Computed values

* tetragonal ordered Mg₀.₆Hg₀.₄Se in I4̄m2: r²SCAN+rVV10 volume 27.2 Å³/atom
* orthorhombic-I ZrO₂ in Pbca: HSE06+D3 volume 11.0 Å³/atom; vs expt.: ZrO2 (P21/c): volume = 11.88 Å³/atom (diffraction)
* hexagonal Sm(OH)₃: HSE06+D3 volume 8.9 Å³/atom
* tetragonal AgZn₂GaSe₄ in I4̄2m: r²SCAN+rVV10 volume 23.5 Å³/atom
* orthorhombic SrZrSe₃ in Pnma: r²SCANh volume 26.2 Å³/atom
* β-HgCrO₄: DFT (r2SCAN) volume 15.0 Å³/atom
* tetragonal Dy₅Ru₂Bi in I4/mcm: DFT (r2SCAN) volume 25.4 Å³/atom
* tetragonal CuGa₃As₂Te₂ in P4̄m2: hybrid DFT (HSE06) volume 25.2 Å³/atom
* orthorhombic MnFe₂O₄ in Imma: r²SCAN+U volume 11.0 Å³/atom; vs expt.: MnFe2O4 (Fd-3m): volume = 10.96 Å³/atom (diffraction)
* tetragonal Sc₂Mg₂Rh in I4/mmm: DFT (r2SCAN) volume 20.5 Å³/atom
* cubic Sc₂N in Fd3̄m: r²SCAN+rVV10 volume 15.8 Å³/atom
* Sc5Au3 in P63/mcm: r²SCAN+rVV10 volume 20.4 Å³/atom
* tetragonal LiTlTe in P4/nmm: HSE06+D3 volume 26.2 Å³/atom
* tetragonal TiSiO₄ in I4₁/amd: hybrid DFT (HSE06) volume 9.6 Å³/atom
* tetragonal Ti₈Nb in I4/mmm: r²SCAN+rVV10 volume 17.3 Å³/atom
* cubic MgPdTe in F4̄3m: r²SCAN+rVV10 volume 21.2 Å³/atom